DFT results

With rVV10, we obtain for CV2 in P-3m1 an atomic volume of 11.0 Å³ per atom. When CV2 (Pbcn) is measured, the volume is 10.99 Å³/atom (diffraction).
With r2SCAN, we obtain for WAlO4 in Cmmm (+2% biaxial strain in the (001) plane) an atomic volume of 10.2 Å³ per atom. Experiment gives unstrained WAlO4 (C2/m) a volume of 9.78 Å³/atom (diffraction).